{"formula": "HfWN2(11-20)", "sg": "P-6m2", "case": "slab thickness = 5.8 Å", "xc": "DFT-PBEsol", "electron work function [eV]": 3.79}
{"formula": "GdNbO4", "sg": "C2/c", "case": "N substituting for O (site 1 of 2), 12.5% N", "xc": "DFT-PBE", "largest on-site spin moment [μB]": 6.790}
{"formula": "BiSbTe3", "case": "sheet", "xc": "DFT-PBE", "mixing energy relative to isostructural Sb2Te3 and Bi2Te3 sheets [meV per atom]": 2.454}
{"formula": "GeZrO4", "sg": "P21/m", "xc": "MACE-MPA-0 (machine-learned potential)", "mean atomic volume [Å^3/atom]": 11.9, "observed": "GeZrO4 (I41/a): volume 10.41 Å³/atom (diffraction)"}
{"formula": "MgSiO3", "sg": "Ibam", "xc": "PBE+D3(BJ)", "calculated band gap E_g [eV]": 4.39, "observed": "MgSiO3 (enstatite, Pbca): band gap 8.8 eV (300 K, normal-incidence specular reflectance)"}
{"formula": "PbCdSeTe(11-20)", "sg": "R3m", "case": "slab thickness = 8.5 Å", "xc": "MS2", "VBM depth below vacuum [eV]": 4.99}
{"formula": "PbS(10-10)", "sg": "P6_3mc", "case": "slab thickness = 3.6 Å", "xc": "DFT-r2SCAN", "VBM depth below vacuum [eV]": 4.38, "observed": "PbS (Fm-3m): ionisation energy 5 eV (photoemission threshold)"}
{"formula": "TiVSi4(010)", "sg": "Amm2", "case": "slab thickness = 8.6 Å", "xc": "rVV10", "electron work function [eV]": 4.63}
{"formula": "zinc-blende SnGe", "xc": "DFT-PBEsol", "remark": "doubtful: it includes the strain energy of another functional's geometry", "heat of formation [eV/atom]": 0.02}
{"formula": "W2MoSi6(001)", "sg": "C2/m", "case": "slab thickness = 4.5 Å", "xc": "DFT-r2SCAN", "calculated band gap E_g [eV]": 0.00}
{"formula": "Sn3S2Se4", "sg": "C2/m", "case": "sheet, 1 layer", "xc": "PBE+D3(BJ)", "calculated minimum direct band gap [eV]": 1.305}
{"formula": "HfZrTi2Si4", "sg": "Pm", "case": "In_{Si} (site 3 of 4), 25% In doping", "xc": "PW91", "electronic density of states near the Fermi level (within about 0.4 eV) [states/eV per atom]": 0.512}
{"formula": "MoSeTe", "sg": "Pnma", "xc": "r2SCAN+D3(BJ)-ATM", "directional harmonic mean hole mass ⟨1/m_h*⟩⁻¹ [mₑ]": 1.241}
{"formula": "Ti4HgPbC2", "sg": "P-6m2", "case": "Ti_{i}[0], supercell of 32 atoms", "xc": "DFT-PBE", "electronic density of states near the Fermi level (within about 0.4 eV) [states/eV per atom]": 0.486}
{"formula": "TiAl3O6", "sg": "R3", "case": "V_{Al}[0] (site 1 of 3), supercell of 40 atoms", "xc": "r2SCAN+D3(BJ)", "cell spin magnetic moment [μB]": 1, "largest on-site spin moment [μB]": 0.219}
{"formula": "CsRbKCrF6", "sg": "F-43m", "case": "Cs_{Rb}[0], supercell of 40 atoms", "xc": "DFT-HSE06", "calculated largest eigenvalue gap in the neighborhood of the Fermi level [eV]": 5.984, "calculated energy gap between occupied and unoccupied states [eV]": 5.984, "cell spin magnetic moment [μB]": 12, "largest on-site spin moment [μB]": 2.857}
{"formula": "InGaTe2", "sg": "R-3m", "case": "V_{Te}[0], supercell of 28 atoms", "xc": "DFT-r2SCAN", "electronic density of states near the Fermi level (within about 0.4 eV) [states/eV per atom]": 0.387}
{"formula": "Zr2Pt2Si3Ge", "sg": "Pmm2", "xc": "DFT-PBE", "electronic density of states near the Fermi level (within about 0.4 eV) [states/eV per atom]": 0.508}
{"formula": "wurtzite GaP(10-10)", "sg": "P6_3mc", "case": "slab thickness = 13.4 Å", "xc": "HSE06@PBE", "calculated minimum direct band gap [eV]": 2.221, "observed": "GaP (P63mc): band gap 2.19 eV (nanostructure, film, 10 K, photoluminescence excitation)"}
{"formula": "InGaN2(11-20)", "sg": "R3m", "case": "slab thickness = 5.1 Å", "xc": "HSE06@PBE", "VBM depth below vacuum [eV]": 5.96}
{"formula": "K4ZnPAs(11-20)", "sg": "R3m", "case": "slab thickness = 11.3 Å", "xc": "PW91", "E_vac − E_CBM [eV]": 1.61}
{"formula": "InAlN2", "sg": "I-42d", "xc": "HSE06@PBE", "calculated largest eigenvalue gap in the neighborhood of the Fermi level [eV]": 2.631, "calculated energy gap between occupied and unoccupied states [eV]": 2.631, "observed": "Al0.5In0.5N (alloy, wurtzite, P63mc): optical gap 2.56 eV (film, sputtered on sapphire, degenerate n-type 10^20-10^21 cm-3, Burstein-Moss shifted)"}
{"formula": "Ba4FeNiO8", "sg": "Pc", "xc": "DFT-PBE", "lattice constant a [Å]": 6.121, "lattice parameter b [Å]": 7.709, "unit cell dimension c [Å]": 11.52}
{"formula": "β-GaS", "case": "V_{Ga}[0], 32-atom simulation cell, Ga-rich chemical potentials", "xc": "PBE+D3(BJ)", "defect formation enthalpy ΔH_f [eV]": 3.57}